YAg2Tl (Fm-3m, no. 225) by DFT-r2SCAN -> average volume per atom 21.5 A^3/atom
TlPb2S2Cl (Cmme) by r2SCAN+rVV10 -> average volume per atom 27.8 A^3/atom
Tl2S (P6_3mc, no. 186) by DFT-r2SCAN -> average volume per atom 31.7 A^3/atom; vs experiment: Tl2S (R3): volume 28.91 Å³/atom (diffraction)
LiB2C2 (P-3m1) by DFT-r2SCAN -> average volume per atom 8.5 A^3/atom
(H3O)GeCl3 (R3, no. 146) by r2SCAN+D4 -> average volume per atom 19.6 A^3/atom
LaCo2Al9 (P6/mmm) by DFT-r2SCAN -> average volume per atom 17.1 A^3/atom
Ge(NH2)2 (P2_1, no. 4) by r2SCAN+rVV10 -> average volume per atom 9.5 A^3/atom
Cs2Pb2Si4O11 (Fmm2, no. 42) by DFT-r2SCAN -> average volume per atom 18.8 A^3/atom
Li2ZnSiO4 (I-42m, no. 121) by DFT-r2SCAN -> average volume per atom 10.0 A^3/atom
CdI2-type PbI2 by DFT-r2SCAN -> average volume per atom 45.2 A^3/atom; vs experiment: volume 41.79 Å³/atom (diffraction)
TiWO2F6 (Amm2) by r2SCAN+rVV10 -> average volume per atom 12.2 A^3/atom
Zr3Ti3WSb2 (P-62m, no. 189) by DFT-r2SCAN -> average volume per atom 20.2 A^3/atom
Ti3Sn (Pm-3n, no. 223), spin polarization neglected by DFT-r2SCAN -> average volume per atom 17.9 A^3/atom
CaLuSe2 (I4_1/amd, no. 141) by DFT-r2SCAN -> average volume per atom 23.6 A^3/atom
KCu3S2 (C2/m, no. 12) by DFT-r2SCAN -> average volume per atom 18.1 A^3/atom; vs experiment: volume 18.23 Å³/atom (diffraction)
2H-LiNbS2 (P6_3/mmc, no. 194) by DFT-r2SCAN -> average volume per atom 15.9 A^3/atom; vs experiment: volume 15.49 Å³/atom (diffraction)
Ni11P5 (R3, no. 146) by DFT-r2SCAN -> average volume per atom 11.0 A^3/atom
VIrSi (Pnma, no. 62) by DFT-r2SCAN -> average volume per atom 14.0 A^3/atom
Zr2MoTc3 (R-3m) by DFT-r2SCAN -> average volume per atom 17.3 A^3/atom
SrSn2P2 (R-3m) by vdW-DF3-opt2 -> average volume per atom 26.0 A^3/atom
KLuZnSe3 (Cmcm) by DFT-HSE06 -> average volume per atom 27.3 A^3/atom
PaRe2 (I4_1/amd, no. 141) by DFT-r2SCAN -> average volume per atom 18.6 A^3/atom
Li2Cd2Al (R-3m, no. 166) by DFT-r2SCAN -> average volume per atom 17.8 A^3/atom
Ba2BiSbAs (Imm2, no. 44) by r2SCAN+rVV10 -> average volume per atom 34.0 A^3/atom
ordered Mg0.5Zn0.5O (P4/mmm, no. 123) by DFT-r2SCAN -> average volume per atom 9.5 A^3/atom
rhombohedral CsGeBr3 (R3m) by r2SCAN+rVV10 -> average volume per atom 34.9 A^3/atom
SrCuTaS4 (I222) by DFT-r2SCAN -> average volume per atom 23.8 A^3/atom
CoScO3 (R3c, no. 161) by DFT-r2SCAN -> average volume per atom 9.8 A^3/atom
SrZnSnS4 (Ama2, no. 40) by r2SCAN+rVV10 -> average volume per atom 24.6 A^3/atom
half-Heusler YPdBi (F-43m, no. 216) by DFT-r2SCAN -> average volume per atom 24.9 A^3/atom
Cu2ZrOI4 (Immm, no. 71) by r2SCAN+rVV10 -> average volume per atom 27.8 A^3/atom
ThTa2O7 (C2/m, no. 12) by DFT-r2SCAN -> average volume per atom 12.5 A^3/atom